Computed values

[DFT-r2SCAN] RuNiCa (space group Imma): volume per atom = 16.5 Å3/atom
[r2SCAN+rVV10] Tl3Tb2ErSe6 (space group C2/m): volume per atom = 28.4 Å3/atom
[DFT-r2SCAN] Cr2AlKO8 (space group P-3m1): volume per atom = 14.6 Å3/atom
[DFT-r2SCAN] Sc2Ag2CeS6 (space group C2/m): volume per atom = 22.1 Å3/atom
[DFT-r2SCAN] AlPdCoHf (space group F-43m): volume per atom = 15.2 Å3/atom
[r2SCAN+rVV10] Cs2NiVS4 (space group C2/c): volume per atom = 27.9 Å3/atom
[DFT-r2SCAN] Pt6TiMg5 (space group Immm): volume per atom = 15.5 Å3/atom
[DFT-r2SCAN] AgPtScO4 (space group Imma): volume per atom = 13.0 Å3/atom
[DFT-r2SCAN] wurtzite lanthanum nitride: volume per atom = 21.9 Å3/atom; vs expt.: LaN (Fm-3m): volume 18.62 Å³/atom (diffraction)
[DFT-r2SCAN] InTi2ZrC (space group P4/mmm): volume per atom = 16.6 Å3/atom
[DFT-r2SCAN] Pt5Ca2P2 (space group P4/mmm): volume per atom = 16.6 Å3/atom
[DFT-r2SCAN] Ti4NiBi2 (space group I4/mcm): volume per atom = 19.4 Å3/atom
[DFT-r2SCAN] InZn2Ti2 (space group Cmmm): volume per atom = 16.5 Å3/atom
[DFT-r2SCAN] HgLi2K3F8 (space group P-3m1): volume per atom = 15.8 Å3/atom
[DFT-r2SCAN] Be2ZnBaO4 (space group P-62c): volume per atom = 12.1 Å3/atom
[r2SCAN+rVV10] ZrCrS2Br2 (space group Pmm2): volume per atom = 23.4 Å3/atom
[DFT-r2SCAN] BaRh(PO4)2 (space group C2/m): volume per atom = 13.5 Å3/atom
[r2SCAN+U+rVV10] cobalt dioxide (space group C2/m): volume per atom = 9.9 Å3/atom; vs expt.: CoO2 (Cm): volume 10.12 Å³/atom (diffraction)
[r2SCAN+rVV10] Sn2AuSb (space group R3m): volume per atom = 31.6 Å3/atom
[r2SCAN+rVV10] Sr2Au2Bi3 (space group C2/m): volume per atom = 28.6 Å3/atom
[DFT-r2SCAN] Ni2CaB (space group P6222): volume per atom = 13.2 Å3/atom
[r2SCAN+U] Ca2CrSbO6 (space group P21/m): volume per atom = 11.5 Å3/atom
[DFT-r2SCAN] DyIrF7 (space group P21): volume per atom = 14.3 Å3/atom
[DFT-r2SCAN] RuCoZr2 (space group Fm-3m): volume per atom = 17.0 Å3/atom